Task: estimate the BEEF-vdW result for Si_{Ga} in ordered Ga0.5Al0.5Te [P-6m2, No. 187] (on 1 of 8 sublattice sites) (remark: doubtful: it includes the strain energy of another functional's geometry).
Answer: substitution energy 1.63 eV

Task: estimate the N12 result for Ba8Zn3HgAs2P6 [P1, No. 1] (remark: doubtful: it includes the strain energy of another functional's geometry).
Answer: Ba4Hg2AsP3–Ba4Zn2AsP3 mixing energy (P1 endmembers as reference) 2.719 meV/atom

Q: What does r2SCAN+rVV10 give for Sb_{Te} (site 3 of 4) in TaMo3S4Te4 [Pm, No. 6] (on 1 of 8 sublattice sites)?
A: The substitution energy is 1.09 eV.

Q: What does r²SCAN give for Co2N [Pnnm, No. 58]?
A: The cell volume per atom is 8.9 Å³/atom.
In the lab, Co2N (Pnnm) shows a volume of 9.52 Å³/atom (diffraction).

Q: What does r2SCAN+D3(BJ)+SOC give for a (010) slab of Ga2AlAs3 [Cc, No. 9] (film thickness 3.5 Å) (remark: doubtful: it includes the strain energy of another functional's geometry)?
A: The surface energy γ is 0.65 J m-2.

Task: estimate the r2SCAN+rVV10 result for Fe_{Rh} in RhCu2 [P-3m1, No. 164] (on 1 of 9 sublattice sites).
Answer: density of electronic states g(E) within roughly 0.4 eV on either side of the Fermi level 0.662 states/eV per atom and highest spin moment of any atom 3.139 Bohr magnetons

Task: estimate the GW (G₀W₀@r2SCAN) result for Sc5Ga2N7 [C2/m].
Answer: calculated Eg^dir 2.182 eV

Q: What does PBEsol give for In2GeSTe2 [I4mm, No. 107]?
A: The cell volume per atom is 25.8 Å³/atom.

Q: What does PBEsol give for a (001) slab of Sc2Ta3C4 [C2/m, No. 12] (film thickness 6.9 Å)?
A: The electron work function is 2.61 eV.

Task: estimate the MS0 result for neutral In_{I} (site 1 of 3) in TlIn4I5 [R-3m, No. 166] (30-atom supercell).
Answer: net magnetic moment of the simulation cell (spin only) 2 Bohr magnetons and highest spin moment of any atom 0.244 Bohr magnetons

Task: estimate the r2SCAN+D3(BJ) result for a (010) slab of BaPtBi3 [Pmn21, No. 31] (film thickness 6.5 Å) (remark: doubtful).
Answer: electron work function 3.31 eV

Task: estimate the optB86b-vdW result for a (110)-oriented film of SrLaAgIn (~8 Å thick).
Answer: density of electronic states g(E) within roughly 0.2 eV on either side of the Fermi level 0.854 states/eV per atom

Q: What does LDA give for the (101) surface of Y2ScIn2 [P4/mbm] (7.6 Å film) (remark: doubtful: it includes the strain energy of another functional's geometry)?
A: The surface energy γ is 1.35 J m-2.

Task: estimate the PBEsol result for Ba2Ag6In [P-3m1].
Answer: density of electronic states g(E) within roughly 0.4 eV on either side of the Fermi level 0.441 states/eV per atom, Hill shear modulus 12.63 GPa, modulus of elasticity (Hill average) 35.17 GPa, second-order elastic constant C11 63.77 GPa, second-order elastic constant C12 43.46 GPa and second-order elastic constant C13 52.47 GPa

Task: estimate the TM result for ZrO2 [P4/nbm] (remark: doubtful: it includes the strain energy of another functional's geometry).
Answer: E_f -3.53 eV/atom
In the lab, ZrO2 (phase not stated) shows a formation enthalpy of -258.2 kcal/mol (298 K).

Q: What does PBEsol+D3 give for BeAg2GeO4 [I-4]?
A: The calculated largest energy gap near the Fermi level is 0.473 eV and the calculated highest occupied to lowest unoccupied eigenvalue gap is 0.473 eV.

Q: What does HSE06 give for Ge_{Ga} in In2GaP3 [Pmn21, No. 31] (on 1 of 4 sublattice sites)?
A: The calculated largest energy gap near the Fermi level is 1.024 eV and the calculated highest occupied to lowest unoccupied eigenvalue gap is 0.000 eV.

Task: estimate the BLYP result for a (10-10) slab of hexagonal Be3N2 (film thickness 7.4 Å).
Answer: ionization potential 4.79 eV

Task: estimate the r²SCAN result for Ti2PdCu2Zn2 [R-3m].
Answer: S-wave velocity of the polycrystalline material 2.495 km/s and Debye characteristic temperature from elastic data 347.3 K

Task: estimate the r²SCAN result for MgAlGaSe2Te2 [C2, No. 5].
Answer: Debye characteristic temperature from elastic data 223.0 K

Task: estimate the LDA (VWN) result for a (101) slab of TiZn [P4/mmm, No. 123] (film thickness 18.0 Å) (remark: doubtful: it includes the strain energy of another functional's geometry).
Answer: surface energy γ 2.06 J m-2

Task: estimate the SevenNet-l3i5 (machine-learned potential) result for Ba4ZnAg3Pb4 [Imm2, No. 44].
Answer: E_f -0.44 eV/atom

Q: What does HSE06 give for a (100) slab of Cs2MgBr4 [I4/mmm, No. 139] (film thickness 8.0 Å)?
A: The calculated Eg^dir is 4.676 eV.

Task: estimate the AM05 result for As_{N} (site 1 of 3) in Mg2TiSiN4 [Pmn21, No. 31] (on 1 of 16 sublattice sites).
Answer: calculated largest energy gap near the Fermi level 1.309 eV and calculated highest occupied to lowest unoccupied eigenvalue gap 1.309 eV

Q: What does r²SCAN give for Pb_{Al} in chalcopyrite CuAlS2 [I-42d, No. 122] (on 1 of 8 sublattice sites)?
A: The lattice constant a is 5.339 Å, the c-axis lattice parameter is 10.67 Å, the average bond length at the dopant site (4 nearest neighbors) is 2.650 Å and the relative change in volume per atom is 3.522 %.

Task: estimate the r2SCAN+D3(BJ)+SOC result for the (101) surface of BaPt2Al2 [I4/mmm] (8.0 Å film) (remark: doubtful: it includes the strain energy of another functional's geometry).
Answer: surface energy γ 1.27 J m-2

Q: What does PET-OMat-S (machine-learned potential) give for MgCo4Ga3 [R-3m, No. 166]?
A: The bulk modulus B is 155 GPa.

Task: estimate the HSE12 result for neutral V_{S} (site 7 of 7) in TaW3S7Te [P3m1, No. 156] (36-atom supercell).
Answer: density of electronic states g(E) within roughly 0.4 eV on either side of the Fermi level 0.054 states/eV per atom

Task: estimate the r²SCAN result for a (110) slab of WRu2Zn [Fm-3m, No. 225] (film thickness 6.4 Å) (remark: doubtful).
Answer: density of electronic states g(E) within roughly 0.2 eV on either side of the Fermi level 0.847 states/eV per atom

Q: What does LDA give for VMo3 [Fm-3m, No. 225]?
A: The density of electronic states g(E) within roughly 0.2 eV on either side of the Fermi level is 0.543 states/eV per atom and the mean Fermi speed is 6.246 10⁵ m/s.

Task: estimate the EAM (force field) result for Co2Ni5Pd [Pm, No. 6].
Answer: bulk modulus B 173 GPa

Q: What does r²SCAN give for Au_{Pt} in RhPtSi [F-43m, No. 216] (on 1 of 8 sublattice sites)?
A: The lattice constant a is 5.632 Å, the average bond length at the dopant site (4 nearest neighbors) is 2.499 Å and the relative change in volume per atom is 0.641 %.